{"formula": "(100) Sr2Ga2Se5 surface", "sg": "Pbca, orthorhombic", "xc": "r2SCAN+rVV10", "ionization potential (IP) [eV]": 4.9}
{"formula": "ZnHfN2", "sg": "P3m1, trigonal", "xc": "HSEsol", "calculated energy band gap [eV]": 3.3}
{"formula": "KIrTe3", "sg": "P21/m", "case": "(201) surface", "xc": "r2SCAN+rVV10", "workfunction [eV]": 4.2}
{"formula": "spinel cadmium orthosilicate", "xc": "DD-r2SCANH with spin-orbit coupling", "DD-r2SCANH minimum direct gap minus fundamental gap [eV]": 0.00}
{"formula": "rhombohedral LaGaO3", "sg": "R-3c", "xc": "HSE06 hybrid DFT", "E_f [eV atom⁻¹]": -2.8}
{"formula": "PbTa2O6 (lead metatantalate)", "sg": "P-31m, trigonal", "xc": "r2SCAN meta-GGA", "ρ_calc [g/cm^3]": 8.44, "formation energy with respect to competing phases [meV/atom]": 32, "E_coh per atom [eV atom⁻¹]": 6.71}
{"formula": "(001) Ni3Pt2Te surface", "sg": "P4/nmm, tetragonal", "xc": "r2SCAN meta-GGA", "surface formation energy [J m⁻²]": 0.1}
{"formula": "KAc3GeTe3", "sg": "I4_132, cubic", "xc": "HSE06 hybrid DFT", "calculated energy band gap [eV]": 0.8}
{"formula": "Ca2MgO3", "sg": "P-3m1, trigonal", "case": "Ag in an interstitial position (Ag_i)", "xc": "the study of a defect (r2SCAN, against HSE06's band edges, with one trapped carrier's self-interaction removed)", "defect formation energy E_f (EF at midgap, most favorable chemical potentials) [eV]": 5.44, "mid-gap formation enthalpy ΔHf of the Ag interstitial (Δμ_Ag = 0 relative to the element) [eV]": 5.44}
{"formula": "Ni3SiH", "sg": "P4/mbm, tetragonal", "xc": "r2SCAN meta-GGA", "ρ_calc [g/cm^3]": 7.65, "formation energy with respect to competing phases [meV/atom]": 40, "E_coh per atom [eV atom⁻¹]": 4.50, "density of states at the Fermi level [per eV per atom]": 0.50}
{"formula": "(111) Sc3AlO6 surface", "sg": "Ia-3, cubic", "xc": "r2SCAN meta-GGA", "surface formation energy [J m⁻²]": 1.1}
{"formula": "scheelite-type scandium orthovanadate", "sg": "I4_1/a, tetragonal", "xc": "HSE06 hybrid DFT", "calculated Eg^dir [eV]": 4.12, "ρ_calc [g/cm^3]": 4.26, "formation energy with respect to competing phases [meV/atom]": 47, "lab value": "ScVO4 (I41/amd): optical gap = 3.49 eV (77 K, lowest band of the luminescence excitation spectrum), density = 3600 kg/m³"}
{"formula": "ScPdSn", "sg": "F-43m", "xc": "r2SCAN meta-GGA", "formation energy with respect to competing phases [meV/atom]": 13, "density of states at the Fermi level [per eV per atom]": 0.91}
{"formula": "AsS3", "sg": "P4132", "case": "(110) surface", "xc": "r2SCAN+rVV10", "ionization potential (IP) [eV]": 5.8}
{"formula": "Mg2Sn3Se8", "sg": "P-3m1, trigonal", "xc": "r2SCAN+rVV10", "ρ_calc [g/cm^3]": 5.37, "E_coh per atom [eV atom⁻¹]": 3.43}
{"formula": "CeCoO4", "sg": "I4_1/a, tetragonal", "xc": "r2SCAN+U", "calculated energy band gap [eV]": 1.0}
{"formula": "Li3Ag2AuGa4Al2O12", "sg": "C2/m, monoclinic", "xc": "r2SCAN meta-GGA", "net spin moment [μ_B/atom]": 0.0}
{"formula": "MnFe3Co4", "sg": "R-3m, rhombohedral", "xc": "r2SCAN meta-GGA", "average energy of a set of vacancies [eV]": 1.58}
{"formula": "CaBi2Se4", "sg": "Imma, orthorhombic", "xc": "r2SCAN meta-GGA", "hydrogenic donor binding energy [meV]": 1.8, "hydrogenic donor radius [Å]": 63.1, "static dielectric constant for point-charge screening": 59.1}
{"formula": "defect pyrochlore CsTaTeO6", "sg": "Imma, orthorhombic", "xc": "HSE06 hybrid DFT", "net spin moment [μ_B/atom]": 0.0}
{"formula": "CsIr2B2", "sg": "Pmna, orthorhombic", "xc": "r2SCAN+rVV10", "mean atomic volume [Å3/atom]": 22}
{"formula": "Ni7Cu5", "sg": "P6_3, hexagonal", "xc": "r2SCAN meta-GGA", "remark": "the magnetic order is undecided", "net spin moment [μ_B/atom]": 0.0}
{"formula": "Hg2CdZnS4", "sg": "P2", "xc": "HSEsol", "mean atomic volume [Å3/atom]": 23}
{"formula": "Np2Te3 (neptunium(III) telluride)", "sg": "Pnma, orthorhombic", "xc": "r2SCAN+rVV10", "shear modulus G [GPa]": 31, "Young modulus [GPa]": 77}